Calculated properties

Formula, Space group, Method, Mean atomic volume [Å3/atom], observed
SnGa2CdAs4, I-42m, r2SCAN, 25.4, -
Cd4Au2K, P4_2/mnm, r2SCAN, 23.5, -
Sc6GeTe5, C2/m, r2SCAN, 24.9, -
In3Hg2Ag3Te8, P-4, r2SCAN+rVV10, 33.8, -
BiAuO2, R-3m, r2SCAN, 18.4, -
ScNi8B15O32, P1, r2SCAN+U, 7.9, -
CoAl4, Cmmm, MS2, 15.0, -
Sc4Te2Se3, C2/m, r2SCAN, 24.2, -
SnCdSbAs, Cc, HSE06+D3, 30.0, -
MoHf2O6, P-1, r2SCAN+U, 11.2, -
MgBa3O4, Pnma, r2SCAN+rVV10, 17.8, -
SnHf4C3, P6_3/mmc, r2SCAN+rVV10, 14.8, -
ordered AgInSe0.5S1.5, C2, r2SCAN+rVV10, 25.0, -
Zr2WO6, C2/m, r2SCAN+U+rVV10, 12.1, -
CuNi2, P-3m1, r2SCAN, 10.8, -
BiSbS3, Pnma, r2SCAN+D4, 25.0, -
Er4P3I, P6_3/mmc, r2SCAN, 23.7, -
La23HgAl72, P-6m2, PBEsol, 21.6, -
Au2BaP4, Fddd, r2SCAN, 23.3, "volume 22.54 Å³/atom (293 K, diffraction)"
Bi2WO10Te2, C2/c, HSE06+D3, 14.0, -
NiCoSb2, P-3m1, r2SCAN, 16.9, -
rhodium sesquisulfide (Rh2S3), Pbcn, r2SCAN, 15.8, volume 15.54 Å³/atom (diffraction)
ordered Sc2Ge1.875Si0.125O7, R-3m, r2SCAN, 10.0, -
Hg3BeSe4, I-42m, HSE06+D3, 24.5, -
BeZrSi, P6_3/mmc, r2SCAN, 14.5, -
nickel metavanadate (NiV2O6), C2/c, r2SCAN+U, 13.1, NiV2O6 (P-1): volume 10.88 Å³/atom (diffraction)
La2Pt3Sn5, Ibam, r2SCAN, 23.6, -
VTi4Si3, P-31m, r2SCAN, 14.8, -
AlAg16B15Se32, I-4, r2SCANh, 19.3, -
Pt2LaSi2, P4/nmm, r2SCAN+rVV10, 18.1, -
GaAsTe, Pnma, vdW-DF3-opt2, 27.1, -
ordered Cd0.5Zn0.5Te, I-42d, r2SCAN, 31.9, -